DFT results

Compound; Space group; System; Method; Calculated lowest direct band-gap energy E_dir [eV]; lab value
A-type Sc₂O₃; -; -; PBE; 3.910; Sc2O3 (bixbyite, Ia-3): band gap 6.3 eV
CuAu-ordered GaInP₂; P-4m2, tetragonal; under biaxial strain of +2% in the (001) plane, other dimensions fixed; HSE06@PBE; 1.225; unstrained Ga0.5In0.5P (alloy, F-43m): band gap 1.9 eV (298 K, direct, random alloy (disordered Ga/In))
Al₂GaInO₆; Cm, monoclinic; -; r2SCAN; 2.860; -
AlAgSSe; R3m, rhombohedral; -; HSE06; 0.472; -
In₄YN₅; I4/m, tetragonal; -1.5% isotropic strain within the (001) plane; r2SCAN; 1.452; -
Cd₂SeTe; R3m, rhombohedral; lattice parameters set to Hg₂SeTe values; HSE03; 0.885; -
RbTlH₂; P4/mmm, tetragonal; lattice parameters set to CsRbH₂ values; r2SCAN; 1.453; -
SnHfS₄; P-3m1, trigonal; -; LDA; 1.446; -
Hf₂SrBaO₆; P4/mmm, tetragonal; +1% [010] uniaxial strain; PBE; 3.850; -
In₄Se₃S; P3m1, trigonal; -; HSE06@PBE; 1.163; -
GaInN₂; P3m1, trigonal; -0.5% [0001] uniaxial strain; HSE06@PBE; 1.309; In0.5Ga0.5N (alloy, wurtzite, P63mc): band gap 1.75 eV (film, 295 K, optical absorption)
HfSn3S8; -; sheet; WC; 1.170; -